| Compound | Symmetry | System | experimental value | Theory | Theoretical band gap E_g [eV] |
|---|---|---|---|---|---|
| tetragonal titanium nitride (Ti₄N₃) | I4/mmm, No. 139 | (100) slab, 8.4-Å-thick slab | - | HISS | 0.0 |
| Sc2Te3 | Fddd | (100) surface, 6.1 Å film | - | HSE | 1.0 |
| Sc2Pd2Ag | P4/mbm | (100) surface, 14.7 Å film | - | SOGGA | 0.0 |
| CuAu₅Sn₄ intermetallic | - | (110) surface slab, t ≈ 12 Å, outermost Sn atoms replaced with Si | - | GGA-PBEsol | 0.0 |
| tetragonal indium bismuthide (InBi) | P4/nmm, No. 129 | (101) slab, 10.4-Å-thick slab | - | HSE | 0.0 |
| AgZn4 | I4/m | - | - | GGA-PBEsol | 0.0 |
| (100) tetragonal BaAgSF surface | P4/nmm, No. 129 | 12.6-Å-thick slab | - | r²SCAN | 1.7 |
| orthorhombic selenium (Se) | Cmcm, No. 63 | (010) slab, 7.8-Å-thick slab | bulk Se (hexagonal tellurium structure): band gap = 1.8 eV (298 K) | PBEsol+D3(BJ) | 0.0 |
| orthorhombic cesium palladium sulfide (Cs₂PdS₂) | Cmc2₁, No. 36 | - | - | HSE | 2.2 |
| triclinic lithium cadmium indium telluride (LiCdInTe₃) | P1, No. 1 | - | - | r²SCAN | 1.4 |
| trigonal strontium calcium silicide (SrCaSi₄) | P3̄m1, No. 164 | (112̄0) slab, 5.9-Å-thick slab | - | HSE | 0.0 |
| tetragonal magnesium mercury telluride (MgHgTe₂) | I4̄2d, No. 122 | - | - | N12 | 0.8 |
| tetragonal Ba₈Ca intermetallic | I4/mmm, No. 139 | (100) slab, 19.1-Å-thick slab | - | vdW-DF-cx | 0.0 |
| orthorhombic lanthanum yttrium germanide (LaYGe₃) | Cmcm, No. 63 | (001) slab, 8.0-Å-thick slab | - | HSE | 0.0 |
| hexagonal ScZrIn intermetallic | P6₃/mmc, No. 194 | (101̄0) slab, 8.6-Å-thick slab | - | HSE | 0.0 |
| hexagonal rubidium selenide (RbSe) | P6̄2m, No. 189 | - | - | GGA-PBEsol | 0.8 |
| trigonal Hf₂ZrC₂N | P3̄m1, No. 164 | - | - | HSE | 0.0 |
| tetragonal Sc₃RhAu₂ intermetallic | P4/mmm, No. 123 | (101) slab, 9.4-Å-thick slab | - | HSE12s+SOC | 0.0 |
| orthorhombic gallium aluminum nitride (GaAl₄N₅) | Immm, No. 71 | - | - | HSE | 4.6 |
| tetragonal dysprosium oxychloride (DyOCl) | P4/nmm, No. 129 | - | optical gap = 5.72 eV (tetragonal PbFCl-type, powder, diffuse reflectance spectroscopy) | PBE0 | 5.9 |
| (112̄0) trigonal Hg₃S₂Se surface | P3m1, No. 156 | 6.3-Å-thick slab | - | HSEsol+SOC | 1.5 |
| (100) orthorhombic barium germanate surface | - | 9.1-Å-thick slab | - | GGA-PBEsol | 3.6 |
| Ca6S5 | C2/m | (010) surface, 6.0 Å film | - | GLLB-SC | 2.5 |
| Sc2GaSn3 | I41/amd | (001) surface, 15.1 Å film | - | r²SCAN | 0.0 |
| tetragonal Na₁₀AsPO₈Te₂ | P4̄m2, No. 115 | - | - | HSE | 3.5 |
| ZrIr₄Sn₆ intermetallic | - | (001) surface slab, ca. 10 Å thick, in the ordered crystal's own setting | - | HSE | 0.0 |
| (100) orthorhombic Bi₂Se₂Te surface | Immm, No. 71 | 10.6-Å-thick slab | bulk Bi2Se2Te (alloy, R-3m): band gap = 0.25 eV (ARPES at 10-80 K) | HSE12s | 0.8 |
| monoclinic RbHgF₂Br | P2₁/m, No. 11 | - | - | HSE12s | 4.0 |
| monoclinic potassium silver indium chloride (KAgInCl₆) | C2, No. 5 | - | - | TM | 0.0 |
| orthorhombic zirconium tin nitride (Zr₃SnN) | Cmcm, No. 63 | (100) slab, 5.1-Å-thick slab | - | GGA-PBEsol | 0.0 |
| Sc4In4Te3Se5 | Cm | - | - | HSE | 1.0 |
| NbS2Br2 | C2/m | - | - | HSE06+D3 | 2.4 |